Calculated properties

Calculations on Nb2Se5 (C2/m) with DFT (PBE) (remark: without LO-TO splitting) yield a highest phonon wavenumber at q = 0 (without LO–TO splitting) of 298 1/cm.
With SevenNet-l3i5 (machine-learned potential), we obtain for AlNbO₄ (I4̄m2) (remark: without LO-TO splitting) a highest phonon wavenumber at q = 0 (without LO–TO splitting) of 646 1/cm.
Calculations on CoGeMnNi (F4̄3m) with SevenNet-l3i5 (machine-learned potential) (remark: without LO-TO splitting) yield a highest phonon wavenumber at q = 0 (without LO–TO splitting) of 206 1/cm.
Calculations on Sb₈Se₉Te₃ (Pm) with PET-OMat-S+D3(BJ) (machine-learned potential) (remark: without LO-TO splitting) yield a highest phonon wavenumber at q = 0 (without LO–TO splitting) of 207 1/cm.
With PET-OMat-S (machine-learned potential), we obtain for AlAs₄In₂Sc (P3m1) (remark: without LO-TO splitting) a highest phonon wavenumber at q = 0 (without LO–TO splitting) of 321 1/cm.
With PBEsol+D3(BJ)-ATM, we obtain for In₂NP (P4̄m2) (remark: without LO-TO splitting) a highest phonon wavenumber at q = 0 (without LO–TO splitting) of 444 1/cm.
With MACE-MPA-0 (machine-learned potential), we obtain for CrO₉Re₂ (P4/mmm) (remark: without LO-TO splitting) a highest phonon wavenumber at q = 0 (without LO–TO splitting) of 846 1/cm.
Calculations on BaCaO₆Zr₂ (Pm) with MACE-MPA-0 (machine-learned potential) (remark: doubtful; without LO-TO splitting) yield a highest phonon wavenumber at q = 0 (without LO–TO splitting) of 737 1/cm.
Calculations on AgNO₂ (Imm2) (ε_[100] = -1.2%, uniaxial) with DFT (LDA) (remark: without LO-TO splitting) yield a highest phonon wavenumber at q = 0 (without LO–TO splitting) of 1306 1/cm.
With DFT (PBE), we obtain for GeSi (P2₁/m) (biaxial ε∥ = +2.4%, (001) plane) (remark: without LO-TO splitting) a highest phonon wavenumber at q = 0 (without LO–TO splitting) of 460 1/cm. Experimentally, Si0.5Ge0.5 (diamond-type random alloy, Fd-3m) has a highest zone-centre phonon of 490 cm⁻¹ (film, 300 K, Raman scattering).
Calculations on HfN₄Zr₃ (Pm3̄m) with DFT (PBEsol) (remark: without LO-TO splitting) yield a highest phonon wavenumber at q = 0 (without LO–TO splitting) of 513 1/cm.
With PET-OMAD-S (machine-learned potential), we obtain for RbYS2 (R-3m) (+2% biaxial strain in the (11-20) plane) (remark: without LO-TO splitting) a highest phonon wavenumber at q = 0 (without LO–TO splitting) of 260 1/cm.
With DFT (LDA), we obtain for Al₂AsN (P4/mmm) (remark: without LO-TO splitting) a highest phonon wavenumber at q = 0 (without LO–TO splitting) of 500 1/cm.
Calculations on Ag₃PS₄ (I4̄2m) with PET-MAD-S 1.6+D3(BJ) (machine-learned potential) (remark: without LO-TO splitting) yield a highest phonon wavenumber at q = 0 (without LO–TO splitting) of 485 1/cm.
With DFT (PBE), we obtain for Al₂LuO₆Y (I4̄2m) (at 20 GPa) (remark: without LO-TO splitting) a highest phonon wavenumber at q = 0 (without LO–TO splitting) of 869 1/cm.
With DFT (PBEsol), we obtain for an atomically thin sheet of IRb (remark: without LO-TO splitting) a highest phonon wavenumber at q = 0 (without LO–TO splitting) of 82 1/cm.
Calculations on hcp Ti (biaxial ε∥ = -0.5%, (0001) plane) with GFN1-xTB (tight binding) (remark: without LO-TO splitting) yield a highest phonon wavenumber at q = 0 (without LO–TO splitting) of 303 1/cm.
With PET-OMAD-S (machine-learned potential), we obtain for AlGaIn₄N₆ (Cm) (remark: without LO-TO splitting) a highest phonon wavenumber at q = 0 (without LO–TO splitting) of 648 1/cm.
Calculations on La₂LuO₆Y (Pm) with MACE-MPA-0 (machine-learned potential) (remark: without LO-TO splitting) yield a highest phonon wavenumber at q = 0 (without LO–TO splitting) of 524 1/cm.
With DFT (PBEsol), we obtain for CdMgO₃Zn (P3m1) (biaxial ε∥ = +0.5%, (0001) plane) (remark: without LO-TO splitting) a highest phonon wavenumber at q = 0 (without LO–TO splitting) of 603 1/cm.
With DFT (PBEsol), we obtain for NiAs-type MoN (P6₃/mmc) (+1% [0001] uniaxial strain, lateral dimensions fixed) (remark: without LO-TO splitting) a highest phonon wavenumber at q = 0 (without LO–TO splitting) of 565 1/cm.
Calculations on dhcp Pd (biaxial ε∥ = +3%, (0001) plane) with GFN1-xTB (tight binding) (remark: without LO-TO splitting) yield a highest phonon wavenumber at q = 0 (without LO–TO splitting) of 197 1/cm.
With DFT (PBEsol), we obtain for MgS (P6₃mc) (remark: without LO-TO splitting) a highest phonon wavenumber at q = 0 (without LO–TO splitting) of 414 1/cm. In the lab, MgS (Fm-3m) shows a highest zone-centre phonon of 240 cm⁻¹ (infrared spectroscopy).
With PET-OMat-S (machine-learned potential), we obtain for MgO₂Zn (R3̄m) (biaxial ε∥ = -1.5%, (0001) plane) (remark: without LO-TO splitting) a highest phonon wavenumber at q = 0 (without LO–TO splitting) of 537 1/cm.
Calculations on HfN₂Zr (P4/mmm) (at 3 GPa) with DFT (PBEsol) (remark: without LO-TO splitting) yield a highest phonon wavenumber at q = 0 (without LO–TO splitting) of 536 1/cm.
With DFT (LDA), we obtain for InN₂Sc (P4/mmm) (remark: without LO-TO splitting) a highest phonon wavenumber at q = 0 (without LO–TO splitting) of 527 1/cm.
Calculations on CdMgS₄Zn₂ (Pm) with PET-OMAD-S+D3(BJ) (machine-learned potential) (remark: without LO-TO splitting) yield a highest phonon wavenumber at q = 0 (without LO–TO splitting) of 381 1/cm.
Calculations on hexagonal diamond Si (P6₃/mmc) with DFT (r2SCAN) (remark: without LO-TO splitting) yield a highest phonon wavenumber at q = 0 (without LO–TO splitting) of 514 1/cm. When Si (P63/mmc) is measured, the highest zone-centre phonon is 516 cm⁻¹ (4-layer polytype, powder, Raman at room temperature).
Calculations on In2PAs (R3m) with PET-OMat-S (machine-learned potential) (remark: without LO-TO splitting) yield a highest phonon wavenumber at q = 0 (without LO–TO splitting) of 288 1/cm.
Calculations on AlBaGe (P6̄m2) (biaxial ε∥ = +1.5%, (0001) plane) with PET-OMAD-S (machine-learned potential) (remark: without LO-TO splitting) yield a highest phonon wavenumber at q = 0 (without LO–TO splitting) of 314 1/cm.
Calculations on SSe₂Zn₃ (I4̄m2) (-3% [001] uniaxial strain, lateral dimensions fixed) with DFT (PBEsol) (remark: without LO-TO splitting) yield a highest phonon wavenumber at q = 0 (without LO–TO splitting) of 303 1/cm.
Calculations on O₂PbSeSn (I4mm) with SevenNet-0 (machine-learned potential) (remark: without LO-TO splitting) yield a highest phonon wavenumber at q = 0 (without LO–TO splitting) of 481 1/cm.